First-principles data

Crystal; Space group; System; Method; Remark; Result; lab value
α-SnSe; -; two-dimensional structure, 1 layer thick; rev-vdW-DF2; -; heat of formation -0.33 eV/atom; -
GaAlAsSb; Pmm2, No. 25; Ge(Ga) defect, substituted fraction x = 1/8; PET-OMat-S (machine-learned potential); -; substitution energy 0.80 eV; -
KAs4O6Cl; P6/mmm, No. 191; Bi(As) defect, substituted fraction x = 1/12; HSE06@PBE; -; "calculated widest gap in the density of states around EF 4.168 eV; calculated HOMO-LUMO gap 4.168 eV"; -
CoAl7; C2/m; -; EAM (force field); -; lowest zone-center optical phonon frequency (negative if imaginary) -93.24 1/cm; -
(11-20) MgGeN2 surface; P3m1, No. 156; film thickness 6.4 Å; HSE06@PBE; -; calculated direct gap Eg,dir 2.332 eV; MgGeN2 (Pna21): band gap = 4.28 eV (film, optical transmittance)
InGaAsSb; R3m, No. 160; -; GGA-PBEsol; -; "lattice parameter a 4.316 Å; unit cell dimension c 21.16 Å; D_calc 5.564 g/cm³; average nearest-neighbour interatomic distance 2.549 Å; mean Sb–neighbor distance (4 nearest neighbors) 2.691 Å"; -
Zr4Co4Bi3Sb; P-43m, No. 215; -; rSCAN; -; calculated bandgap energy 1.10 eV; -
(11-20) SiGe surface; R-3m, No. 166; H-terminated 7.9 Å slab; PW91; -; calculated direct gap Eg,dir 1.136 eV; -
(11-20) CoPtSi4 surface; R-3m, No. 166; film thickness 3.9 Å; r²SCAN+rVV10; -; workfunction 4.80 eV; -
(1 1 0) Nb surface; Im-3m, No. 229; film thickness 9.4 Å; GGA-PBE; -; "average nearest-neighbour interatomic distance 2.771 Å; extent of the slab's atomic coordinates along the surface normal 6.808 Å; shortest interatomic distance d_min 2.771 Å"; -
MgZn5O6; P3m1, No. 156; V(O) (q = 0) defect (site 4 of 6), supercell of 36 atoms; PBE0@PBE; -; "calculated widest gap in the density of states around EF 2.856 eV; calculated HOMO-LUMO gap 2.856 eV"; -
2H-WSe2; -; W(Se) (q = 0) defect, +0.5% biaxial (0001) strain, 24-atom supercell, W-rich conditions; rev-vdW-DF2; doubtful: the run may have ended in a false, metastable or unconverged electronic or spin state; ΔEf 4.91 eV; -
RbNa3H4; Pm-3m, No. 221; -; GGA-PBE; -; "D_calc 1.802 g/cm³; average nearest-neighbour interatomic distance 2.633 Å; lattice parameter a 5.266 Å; mean Na–neighbor distance (6 nearest neighbors) 2.633 Å; mean Rb–neighbor distance (6 nearest neighbors) 2.633 Å"; -
wurtzite InN; P63mc; (10-10) surface, 9.3 Å film; optB88-vdW; -; calculated bandgap energy 0.43 eV; bulk InN (wurtzite, P63mc): band gap = 0.69 eV (0 K)
(0 0 1) CoB surface; Pnma, No. 62; film thickness 5.8 Å; GGA-PBEsol; -; surface energy per unit area 3.55 J/m²; -
GdC2; I4/mmm; (110) surface, 13.0 Å film; r²SCAN+rVV10; not the ground state; "density of states within about 0.2 eV of the Fermi energy 0.256 states/eV per atom; degree of spin polarisation around EF -13.99 %; maximum atom-resolved spin moment 6.766 μB"; -
(11-20) Zn2SeTe surface; R3m, No. 160; film thickness 8.4 Å; HSE06@PBE; -; valence band maximum below the vacuum level 6.00 eV; -
CdZrO3; R3c, No. 161; -; MACE-MPA-0 (machine-learned potential); -; cell volume per atom 13.5 Å³/atom; -
(1 1 0) NaC surface; I41/acd, No. 142; film thickness 4.8 Å; GGA-PBE; -; CBM depth below vacuum 0.94 eV; -
(1 0 0) PbFCl-type LaOCl surface; -; film thickness 6.2 Å; GGA-PBE; -; "average nearest-neighbour interatomic distance 2.563 Å; extent of the slab's atomic coordinates along the surface normal 4.195 Å; shortest interatomic distance d_min 2.285 Å"; -
(0001) C40 NbSi2 surface; -; film thickness 13.2 Å; RPBE; -; workfunction 3.93 eV; NbSi2 (P6222): work function = 4.2 eV
(0 1 0) TaNbAsP surface; Imm2, No. 44; film thickness 6.8 Å; r²SCAN; -; workfunction 4.78 eV; -
(1 1 0) B2 CoAl surface; Pm-3m, No. 221; film thickness 16.1 Å; GGA-PBEsol; -; density of states within about 0.2 eV of the Fermi energy 0.498 states/eV per atom; -
Hf2ZrS5Te; Cm; sheet, 2 layers; DFT-LDA; -; workfunction 5.36 eV; -